DFT results

According to DFT-LDA, ZnCd2Hg3S3Te3 (Cm, #8) (-0.5% biaxial strain in the (001) plane) has an atomic volume of 27.7 Å3/atom.
At the DFT (PBEsol) level, YSc3InN5 (Cm, #8) shows an atomic volume of 12.1 Å3/atom.
At the PET-OMat-S (machine-learned potential) level, ZrTi2N3 (P-3m1, #164) (-1.5% biaxial strain in the (10-10) plane) shows an atomic volume of 10.3 Å3/atom.
At the DFT (PBEsol) level, In4GaP2As3 (Imm2, #44) shows an atomic volume of 26.5 Å3/atom.
At the DFT-LDA level, bct Sn (I4/mmm) shows an atomic volume of 25.7 Å3/atom. In the lab, it shows a volume of 29.51 Å³/atom (diffraction).
At the DFT (PBEsol) level, GeBiSbSe4 (I-4m2, #119) shows an atomic volume of 26.0 Å3/atom.
According to DFT (PBEsol), galena (PbS) (Fm-3m, #225) (at 2 GPa) has an atomic volume of 24.8 Å3/atom. When PbS (Fm-3m) at ambient pressure is measured, the volume is 26.15 Å³/atom (diffraction).
According to DFT (PBE), LiMg (P-6m2, #187) (+0.75% biaxial strain in the (10-10) plane) has an atomic volume of 21.4 Å3/atom.
At the LAK level, L1₂-ordered Pt3Ag shows an atomic volume of 16.6 Å3/atom. When it is measured, the volume is 14.83 Å³/atom (diffraction).
According to DFT (PBE), wurtzite GaAs (+2% biaxial strain in the (10-10) plane) has an atomic volume of 24.7 Å3/atom. Experimentally, unstrained GaAs (F-43m) has a volume of 22.59 Å³/atom (diffraction).
At the PET-OMat-S (machine-learned potential) level, Mo2Rh (Fm-3m, #225) (at 3 GPa) shows an atomic volume of 17.6 Å3/atom.
According to r2SCAN meta-GGA, hexagonal Rb3Bi (P63/mmc, #194) has an atomic volume of 49.5 Å3/atom.
According to DFT (PBE), Mn3FeC3 (Cmcm, #63) has an atomic volume of 8.4 Å3/atom.
At the DFT (PBEsol) level, ideal β-cristobalite GeO2 (Fd-3m) shows an atomic volume of 20.9 Å3/atom. As measured, GeO2 (P42/mnm) has a volume of 9.26 Å³/atom (diffraction).
At the PET-MAD-S 1.6+D3(BJ) (machine-learned potential) level, edgarbaileyite (Hg6Si2O7) shows an atomic volume of 16.6 Å3/atom. Experiment gives it a volume of 16.74 Å³/atom (diffraction).
According to PBE+SOC, TaMo (Cmmm, #65) has an atomic volume of 16.9 Å3/atom.
According to TPSS, rock-salt HfN (Fm-3m) has an atomic volume of 11.6 Å3/atom. As measured, it has a volume of 11.53 Å³/atom (diffraction).
At the DFT (PBE) level, Ga2Al3P2As3 (Cm, #8) (+2.4% biaxial strain in the (001) plane) shows an atomic volume of 23.1 Å3/atom.
At the DFT-LDA level, Fe2PtNi (Pmmm, #47) shows an atomic volume of 11.8 Å3/atom.
According to r2SCAN meta-GGA, Hf2Ti5IrSi8 (Pm, #6) (+1.2% biaxial strain in the (010) plane) has an atomic volume of 15.3 Å3/atom.
At the DFT (PBEsol) level, BaMnSb2 (I4/mmm, #139) (-1.5% uniaxial strain along [110]) shows an atomic volume of 28.5 Å3/atom. In experiments on unstrained BaMnSb2 (I4/mmm), the volume is 31.22 Å³/atom (diffraction).
At the RPBE level, Ir4SiGe (P-6m2, #187) shows an atomic volume of 14.5 Å3/atom.
At the PBE+D3(BJ) level, AuCuO4 (Amm2, #38) shows an atomic volume of 11.3 Å3/atom.
According to DFT (PBE), HfTiVN3 (P3m1) (remark: doubtful) has an atomic volume of 10.1 Å3/atom.